Calculations on Ti₆IrNi in Pm3̄ with DFT (r2SCAN) yield a V/N of 15.3 Å3/atom.
Calculations on IrPd8 in I4/mmm with SevenNet-0 (machine-learned potential) yield a bulk modulus of 171 GPa.
With DFT (PBEsol), we obtain for SrRh₂SiGe in Fmm2 (I4mm order) a V/N of 18.0 Å3/atom.
Calculations on Co2Cu4AgAl in Pmm2 with DFT (PBEsol) yield a cell length a of 2.641 angstrom, a cell length b of 3.445 angstrom, a unit-cell edge length c of 10.57 angstrom, a D_calc of 8.752 g/cm³ and an average nearest-neighbor distance of 2.503 angstrom.
With OFR2, we obtain for Nb₂Se in C2/m a DOS near E_F (about ±0.4 eV) of 0.592 states/eV per atom.
Calculations on SrCaAu₄Sn₄ in P4mm with TM yield a computed E_gap of 0.00 eV.
Calculations on Nb₂CoAl₄ in Cm (spins alternating (110) planes) with DFT (PBEsol) yield a magnetization M of 0.05 Bohr magnetons per atom.
With DFT (PBEsol), we obtain for ScTi₂VO₆ in R3 (R3 order with 88% unlike pairs) a magnetization M of 0.19 Bohr magnetons per atom.
With PBE0, we obtain for BiSbSe₄ in P1̄ a computed min. direct gap of 1.882 eV.
Calculations on CoPd₂Zn in P4mm with DFT (PBEsol) yield a magnetization M of 0.45 Bohr magnetons per atom.
With MACE-MPA-0 (machine-learned potential), we obtain for SiP2O7 in P63/m (+1% biaxial strain in the (0001) plane) a total energy per atom referenced to zero strain of 1.125 meV/atom and an average in-plane stress (tensile positive) of 1.509 GPa.
With DFT-LDA, we obtain for ZrSnS₂Se₂ in C2/m an E_form of -0.98 eV per atom.
Calculations on NaLaAg₂Cl₆ in R3 (at 6 GPa) with hybrid DFT (HSE06) yield an electron band mass of 0.45 m_e.
Calculations on Ti6MoFe in I4/mmm with EAM (force field) yield a Hill shear modulus of 41.13 GPa, an E_Hill of 111.5 GPa, an elastic stiffness c11 of 218.8 GPa, an elastic stiffness c12 of 47.47 GPa, an elastic stiffness c13 of 120.6 GPa and an elastic stiffness c33 of 138.3 GPa.
Calculations on WNi4 in I4/m (+1.5% biaxial strain in the (110) plane) with PET-OMAD-S (machine-learned potential) yield a V/N of 11.4 Å3/atom. Measurements on unstrained WNi4 (I4/m) find a volume of 11.67 Å³/atom (diffraction).
Calculations on La₂NiAs in Pnma with SevenNet-0 (machine-learned potential) yield a lowest zone-center optical phonon frequency (negative if imaginary) of 43.53 cm^-1.